Calculated properties

## ZrSeHI, sheet, two layers, turned 180°, Se over H
r²SCAN+D3(BJ) results
interlayer binding energy of the bilayer: 0.316 J/m^2

## ordered MoAs0.5P0.5 (Pmm2), 2 + 2 superlattice
PBEsol results
cell volume per atom: 15.0 Å^3/atom

## ZrNiAuSi2 (I-4m2)
PBEsol+DMFT results
largest persistent d-electron local moment in the paramagnet: 0.036 μB
max. instantaneous d moment: 0.940 μB
quasi-particle mass in units of the bare band mass: 1.083

## ordered Ba0.5Ca0.5HgGe (P-3m1), 1 + 1 superlattice
PET-MAD-S 1.6 (machine-learned potential) results
shear modulus (VRH average): 28.97 GPa
modulus of elasticity (Hill average): 71.83 GPa
largest normal-mode wavenumber at the simulation cell's Brillouin-zone center: 176.4 cm^-1
ν (Hill average): 0.240
speed of sound (longitudinal, polycrystalline): 3.366 km s⁻¹
polycrystalline transverse sound velocity: 1.969 km s⁻¹

## Hf2Ni8AgHg (P-4m2), 1 + 1 superlattice
PBEsol results
formation energy per atom: -0.38 eV atom⁻¹

## Zn2InGaP2O2 (Pm), 1 + 1 superlattice
r2SCAN results
formation energy per atom: -0.87 eV atom⁻¹

## K6OS2 (P-3m1)
PBEsol results
second-order elastic constant C33: 39.79 GPa
second-order elastic constant C44: 14.60 GPa
largest normal-mode wavenumber at the simulation cell's Brillouin-zone center: 317.8 cm^-1
median ħω of optical transitions: 5.779 eV
ν (Hill average): 0.249
speed of sound (longitudinal, polycrystalline): 4.272 km s⁻¹

## Cu3Ag3Al2 (Pmm2), 1 + 1 superlattice
PBEsol results
formation energy per atom: -0.08 eV atom⁻¹

## ordered Cd0.5Hg0.5AsP (C222), 2 + 2 superlattice
PET-OMAD-S (machine-learned potential) results
formation energy per atom: 0.00 eV atom⁻¹

## Ta4W2TiAl (P4/mmm), 1 + 1 superlattice
PET-OMat-S (machine-learned potential) results
cell volume per atom: 17.2 Å^3/atom

## MnCoFe2Al8 (P4/mmm), 2 + 2 superlattice
LDA results
net magnetic moment μ: 0.09 μB/atom

## AlB2-type LuB2
HSE06 results
cell volume per atom: 11.2 Å^3/atom
measured: volume = 11.26 Å³/atom (diffraction)

## LuOBr, sheet, two layers, parallel, Br over Br
r²SCAN+D4 results
interlayer binding energy of the bilayer: 0.119 J/m^2

## Co2PtPdCuSi (P-4m2), 4 + 4 superlattice
PBEsol results
crystallographic density Dx: 10.19 g/cm³
avg. NN distance rNN: 2.373 Å
a-axis lattice constant: 3.864 Å
unit cell dimension c: 22.31 Å
average nearest-neighbor distance around Si (CN = 8): 2.360 Å
average nearest-neighbor distance around Cu (CN = 8): 2.406 Å

## Mg5Cd5Y2 (Pmmm), 1 + 1 superlattice
vdW-DF2 results
DOS within ~0.4 eV of EF: 0.536 states/eV per atom

## WPt (Pmma)
SevenNet-0 (machine-learned potential) results
shear modulus (VRH average): 49.03 GPa
modulus of elasticity (Hill average): 139.9 GPa
ν (Hill average): 0.427
speed of sound (longitudinal, polycrystalline): 4.375 km s⁻¹
polycrystalline transverse sound velocity: 1.560 km s⁻¹
ΘD (elastic): 211.2 K